RuMo (Pm-3m) by DFT (PBE) -> ρ 10.86 g cm⁻³, average nearest-neighbor distance ⟨d_NN⟩ 2.695 Å, cell length a 3.112 Å, ⟨d⟩ from the Ru site to its 8 NNs 2.695 Å
tetragonal GePbCSn (P-4m2, tetragonal) by DFT (PBE) -> ρ 7.049 g cm⁻³, average nearest-neighbor distance ⟨d_NN⟩ 2.446 Å, cell length a 4.030 Å, c 11.91 Å, ⟨d⟩ from the Pb site to its 2 NNs 2.397 Å
hexagonal CuGe (P6/mmm, hexagonal) by DFT (PBE) -> ρ 6.914 g cm⁻³, average nearest-neighbor distance ⟨d_NN⟩ 2.584 Å, cell length a 5.189 Å, c 4.207 Å, ⟨d⟩ from the Cu site to its 10 NNs 2.590 Å
polar orthorhombic ZrO2 by DFT (PBEsol) -> ρ 6.079 g cm⁻³, average nearest-neighbor distance ⟨d_NN⟩ 2.065 Å, cell length a 5.257 Å, unit cell dimension b 5.050 Å, c 5.071 Å, shortest interatomic distance involving Zr 2.035 Å; vs observed: a = 5.26, b = 5.068, c = 5.077 Å (diffraction, on the paper's own axes); ZrO2 (monoclinic, P21/c): density = 5.82 g/cm³
antiperovskite MgCCo3 by DFT (PBEsol) -> ρ 6.827 g cm⁻³, average nearest-neighbor distance ⟨d_NN⟩ 2.019 Å, cell length a 3.729 Å, ⟨d⟩ from the Co site to its 2 NNs 1.864 Å; vs observed: a = 3.802 Å (powder X-ray diffraction)
orthorhombic CaHf2O5 (Cmcm, orthorhombic) by r2SCAN meta-GGA -> ρ 6.886 g cm⁻³, average nearest-neighbor distance ⟨d_NN⟩ 2.046 Å, cell length a 3.944 Å, unit cell dimension b 10.69 Å, c 10.91 Å, mean distance between the Hf site and its first-shell neighbors 1.968 Å
cubic Pt3Au (Pm-3m, cubic) by DFT (PBE) -> ρ 20.13 g cm⁻³, average nearest-neighbor distance ⟨d_NN⟩ 2.836 Å, cell length a 4.011 Å, ⟨d⟩ from the Pt site to its 12 NNs 2.836 Å
rhombohedral Sc2GaAlO6 (R3, rhombohedral) by DFT (PBE) -> ρ 4.462 g cm⁻³, average nearest-neighbor distance ⟨d_NN⟩ 1.952 Å, cell length a 5.163 Å, c 13.67 Å, ⟨d⟩ from the Sc site to its 6 NNs 2.131 Å
trigonal ordered In0.5Ga0.5P (P3m1, trigonal) by DFT (PBE) -> ρ 4.338 g cm⁻³, average nearest-neighbor distance ⟨d_NN⟩ 2.437 Å, cell length a 4.041 Å, c 6.672 Å, ⟨d⟩ from the P site to its 4 NNs 2.485 Å
NiIn3 (Pm-3m) by DFT (PBEsol) -> ρ 8.555 g cm⁻³, average nearest-neighbor distance ⟨d_NN⟩ 3.025 Å, cell length a 4.277 Å, shortest interatomic distance involving Ni 3.025 Å
cubic CoNi3Si8 (Pm-3m, cubic), -0.8% biaxial strain in the (110) plane by DFT (PBEsol) -> ρ 5.020 g cm⁻³, average nearest-neighbor distance ⟨d_NN⟩ 2.298 Å, shortest Co–X distance (X in the first shell) 2.289 Å, distance from cobalt to the furthest atom in its first coordination sphere 2.300 Å, out-of-plane strain normal to (110) 0.577 %
gamma′-Fe3NiN, -1.5% uniaxial strain along [110] by DFT (PBEsol) -> ρ 7.727 g cm⁻³, average nearest-neighbor distance ⟨d_NN⟩ 2.008 Å, shortest Ni–X distance (X in the first shell) 2.598 Å, distance from nickel to the furthest atom in its first coordination sphere 2.657 Å, mean ε_trans 0.493 %
RbNaO (P4/nmm) by DFT (PBEsol) -> ρ 3.072 g cm⁻³, average nearest-neighbor distance ⟨d_NN⟩ 2.342 Å, cell length a 4.576 Å, c 6.424 Å, mean distance between the Na site and its first-shell neighbors 2.135 Å
hexagonal AuCdSn2 (P-6m2, hexagonal), P-6m2 order with 25% unlike pairs by DFT (PBE) -> ρ 8.785 g cm⁻³, average nearest-neighbor distance ⟨d_NN⟩ 2.915 Å, cell length a 4.509 Å, c 23.48 Å
NbSnSi4Ge6 (C222) by DFT (PBE) -> ρ 4.412 g cm⁻³, average nearest-neighbor distance ⟨d_NN⟩ 2.463 Å, cell length a 5.574 Å, unit cell dimension b 18.39 Å, c 5.578 Å, ⟨d⟩ from the Nb site to its 4 NNs 2.554 Å
tetragonal Pb2MgH6 (I4/mmm, tetragonal) by DFT (PBEsol) -> ρ 6.936 g cm⁻³, average nearest-neighbor distance ⟨d_NN⟩ 2.090 Å, cell length a 4.137 Å
C1b AuMnSb by DFT (PBE) (remark: not the ground state) -> ρ 9.263 g cm⁻³, average nearest-neighbor distance ⟨d_NN⟩ 2.792 Å, cell length a 6.447 Å, ⟨d⟩ from the Sb site to its 4 NNs 2.792 Å; vs observed: a = 6.373 Å (AgAsMg type, 298 K, stoichiometric, annealed 100 h at 500 C, slow cooled, X-ray diffraction)
orthorhombic NaSH (Pbcm, orthorhombic) by DFT (PBEsol) -> ρ 1.888 g cm⁻³, average nearest-neighbor distance ⟨d_NN⟩ 1.838 Å, cell length a 3.697 Å, unit cell dimension b 7.136 Å, c 7.475 Å, mean distance between the S site and its first-shell neighbors 1.366 Å; vs observed: NaSH (rhombohedral, R-3m): density = 1.79 g/cm³
O3-KCrS2, spins alternating (10-10) planes by r2SCAN meta-GGA -> ρ 3.168 g cm⁻³, average nearest-neighbor distance ⟨d_NN⟩ 2.616 Å
trigonal ordered AlAs0.5Sb0.5 (P3m1, trigonal) by DFT (PBE) -> ρ 3.882 g cm⁻³, average nearest-neighbor distance ⟨d_NN⟩ 2.545 Å, cell length a 4.219 Å, c 6.955 Å, ⟨d⟩ from the Al site to its 4 NNs 2.594 Å
monoclinic InAl2AsSb2 (Cm, monoclinic) by DFT (PBEsol) -> ρ 4.728 g cm⁻³, average nearest-neighbor distance ⟨d_NN⟩ 2.567 Å, cell length a 14.32 Å, unit cell dimension b 4.317 Å, c 6.107 Å, ∠(a, c) of the conventional cell 115.0 degrees
cubic ScCuCdAl (F-43m, cubic) by DFT (PBEsol) -> ρ 6.108 g cm⁻³, average nearest-neighbor distance ⟨d_NN⟩ 2.797 Å, cell length a 6.460 Å, ⟨d⟩ from the Cu site to its 8 NNs 2.797 Å
cubic SrF2, +1.6% biaxial strain in the (110) plane by DFT (PBEsol) -> ρ 4.271 g cm⁻³, average nearest-neighbor distance ⟨d_NN⟩ 2.497 Å, shortest F–X distance (X in the first shell) 2.497 Å, distance from fluorine to the furthest atom in its first coordination sphere 2.529 Å, out-of-plane strain normal to (110) -1.352 %; vs observed: unstrained SrF2 (fluorite, Fm-3m): density = 4.24 g/cm³
monoclinic HfSi2N4 (P21/m, monoclinic) by DFT (PBEsol) -> ρ 5.641 g cm⁻³, average nearest-neighbor distance ⟨d_NN⟩ 1.780 Å, cell length a 7.837 Å, unit cell dimension b 3.051 Å, c 7.897 Å, ∠(a, c) of the conventional cell 115.0 degrees
WReS4 (P-6m2) by PBE+D3(BJ) -> ρ 8.060 g cm⁻³, average nearest-neighbor distance ⟨d_NN⟩ 2.402 Å, cell length a 3.142 Å, c 12.01 Å, ⟨d⟩ from the Re site to its 6 NNs 2.397 Å
rhombohedral ordered Cd0.5Zn0.5O (R-3m, rhombohedral) by DFT (PBE) -> ρ 7.361 g cm⁻³, average nearest-neighbor distance ⟨d_NN⟩ 2.239 Å, cell length a 3.207 Å, c 15.94 Å, shortest interatomic distance involving Cd 2.368 Å
tetragonal MgPb2TeO6 (P4/mmm, tetragonal), P4/mmm order with 67% unlike pairs by DFT (PBE) -> ρ 8.183 g cm⁻³, average nearest-neighbor distance ⟨d_NN⟩ 2.140 Å
InAl2BP4 (R3m) by DFT-LDA -> ρ 3.323 g cm⁻³, average nearest-neighbor distance ⟨d_NN⟩ 2.225 Å, cell length a 3.751 Å, c 37.34 Å, mean distance between the P site and its first-shell neighbors 2.289 Å
HfSiC2 (P3m1) by DFT (PBEsol) -> ρ 7.343 g cm⁻³, average nearest-neighbor distance ⟨d_NN⟩ 1.985 Å, cell length a 3.304 Å, c 16.55 Å, ⟨d⟩ from the Hf site to its 4 NNs 2.119 Å
rutile TiO2 (P42/mnm, tetragonal) by DFT (PBE) -> ρ 4.140 g cm⁻³, average nearest-neighbor distance ⟨d_NN⟩ 1.960 Å, cell length a 4.647 Å, c 2.968 Å, ⟨d⟩ from the Ti site to its 6 NNs 1.975 Å; vs observed: density = 4.26 g/cm³ (rutile, specific gravity), a = 4.59, c = 2.96 Å (powder, X-ray diffraction)
trigonal PdSeTe (P3m1, trigonal) by PBE+D3(BJ) -> ρ 8.094 g cm⁻³, average nearest-neighbor distance ⟨d_NN⟩ 2.612 Å, cell length a 3.907 Å, c 4.858 Å, ⟨d⟩ from the Pd site to its 6 NNs 2.625 Å
hexagonal Li2TaNbP2I2 (P-6m2, hexagonal) by DFT (PBEsol) -> ρ 6.399 g cm⁻³, average nearest-neighbor distance ⟨d_NN⟩ 2.559 Å, cell length a 3.553 Å, c 42.98 Å, ⟨d⟩ from the I site to its 6 NNs 3.061 Å